First-principles data

[PBEsol] Ca2ReC2 (Pnma): bulk modulus = 69 GPa
[r2SCAN+U] Li3Ag4Fe2Cr3O16 (Cm): bulk modulus = 82 GPa
[r2SCAN] BePO2N (Cc): bulk modulus = 105 GPa
[r2SCAN] Cu5Zn3FeS9 (P31m): bulk modulus = 83 GPa
[r2SCAN] Sc12Ti5N18 (P-1): bulk modulus = 216 GPa
[r2SCAN] Fe3N (C2221): bulk modulus = 170 GPa [experiment: Fe3N (P6322): bulk modulus = 154 GPa (powder, synchrotron X-ray diffraction in a diamond anvil cell)]
[r2SCAN+rVV10] ZnSn7O8 (R3): bulk modulus = 36 GPa
[r2SCAN] CuMn3N4 (I4/mmm): bulk modulus = 222 GPa
[r2SCAN] Y6Ga2O (P21/c): bulk modulus = 64 GPa
[r2SCAN] Ca2Zr3O8 (C2/m): bulk modulus = 122 GPa
[r2SCAN+U] BaUO4 (Pbcm): bulk modulus = 100 GPa
[r2SCAN+rVV10] Ba2PdCu (P63/mmc): bulk modulus = 19 GPa
[r2SCAN] V2MoGe2 (P4/mbm): bulk modulus = 176 GPa
[r2SCAN] LaPd4Au7Hg (Imm2): bulk modulus = 128 GPa
[PBEsol] BaAlGe3 (I4mm): bulk modulus = 59 GPa
[r2SCAN] TaNbRe2 (Fm-3m): bulk modulus = 288 GPa
[r2SCAN] Ca2TaNbO4F2 (Ima2): bulk modulus = 136 GPa
[r2SCAN] Sc2Be3Zn (P63/mmc): bulk modulus = 94 GPa
[PBEsol] KTlSc4Te8 (C2/m): bulk modulus = 25 GPa
[r2SCAN] AuO (I41/a): bulk modulus = 121 GPa
[r2SCAN+rVV10] Tl3InSe3 (P-1): bulk modulus = 25 GPa
[r2SCAN+rVV10] AgScTe2 (R-3m): bulk modulus = 59 GPa
[r2SCAN] Ge2Mo2N5 (R3m): bulk modulus = 108 GPa
[r2SCAN] XA-type Fe2CoSi: bulk modulus = 216 GPa